Zr$_{2}$CuGeSi$_{3}$ (Cmcm, orthorhombic) / r2SCAN / formation energy -0.58 eV/atom
AcMnO$_{3}$ (Pm-3m, cubic) / r2SCAN+rVV10 / formation energy -3.10 eV/atom
In4S3 (Pnnm) / r2SCAN+rVV10 / formation energy -0.58 eV/atom
lakargiite (CaZrO$_{3}$) / r2SCAN / formation energy -3.60 eV/atom [measured: formation enthalpy -1767 kJ/mol (298 K, Kubaschewski's thermochemical tables)]
CsTeSe$_{3}$ (P2$_{1}$/c, monoclinic) / r2SCAN+rVV10 / formation energy -0.57 eV/atom
LiLa$_{4}$RhO$_{8}$ (Cmmm, orthorhombic) / r2SCAN / formation energy -3.02 eV/atom
Pa$_{5}$Sc$_{3}$ (P4/mmm, tetragonal) / r2SCAN / formation energy 0.07 eV/atom
Cu$_{2}$GeTeS$_{2}$ (Cc, monoclinic) / r2SCAN+rVV10 / formation energy -0.30 eV/atom
Ca$_{4}$GaNbO$_{8}$ (P2$_{1}$/c, monoclinic) / r2SCAN / formation energy -3.03 eV/atom
TiNb2Mo (F-43m) / r2SCAN / formation energy 0.00 eV/atom
NbMoSe$_{4}$ (Pmmn, orthorhombic) / r2SCAN+rVV10 / formation energy -0.86 eV/atom
Pr$_{15}$InI$_{16}$O$_{80}$ (C2, monoclinic) / r2SCAN / formation energy -1.50 eV/atom
Pr$_{3}$Ni$_{4}$Ge$_{4}$ (Immm, orthorhombic) / r2SCAN / formation energy -0.73 eV/atom
ZrWO4 (P2/c) / r2SCAN+rVV10 / formation energy -2.75 eV/atom
Ca$_{4}$Mg$_{3}$Al$_{5}$ (P6$_{3}$/mmc, hexagonal) / r2SCAN+rVV10 / formation energy -0.26 eV/atom
Ag$_{8}$Hg$_{4}$FeGe$_{3}$O$_{16}$ (C2, monoclinic) / r2SCAN / formation energy -0.73 eV/atom
Tb$_{16}$GaP$_{15}$ (Im-3m, cubic) / r2SCAN / formation energy -1.77 eV/atom
KMgBO$_{3}$ (P2$_{1}$3, cubic) / HSE06 / formation energy -2.51 eV/atom
Mn(NO$_{3}$)$_{2}$ (Pa-3, cubic) / r2SCAN / formation energy -0.69 eV/atom [measured: Mn(NO3)2 (orthorhombic): formation enthalpy -576.3 kJ/mol]
NaTbP$_{2}$S$_{6}$ (P-1, triclinic) / r2SCAN / formation energy -1.09 eV/atom
Hf3CoAl2C (Fd-3m) / r2SCAN / formation energy -0.69 eV/atom
HfNb$_{3}$C$_{4}$ (C2/m, monoclinic) / r2SCAN / formation energy -0.76 eV/atom
Mg$_{2}$Cd$_{2}$Te$_{3}$Se (P-4m2, tetragonal) / r2SCAN / formation energy -0.90 eV/atom
IrP2 (P21/c) / r2SCAN+rVV10 / formation energy -0.83 eV/atom